First-principles data

r2SCAN gives alpha-MgH2 [P42/mnm] a mean atomic volume of 10.0 Å3/atom. When it is measured, the volume is 10.27 Å³/atom (diffraction).

PBEsol gives ordered SnTe0.5Se0.5 [P4/mmm] a mass density of 6.427 g cm⁻³, a mean distance to the closest neighbouring atom of 3.060 Å, a Te–neighbour distance averaged over the 6 closest atoms of 3.061 Å and a Se–neighbour distance averaged over the 6 closest atoms of 3.061 Å.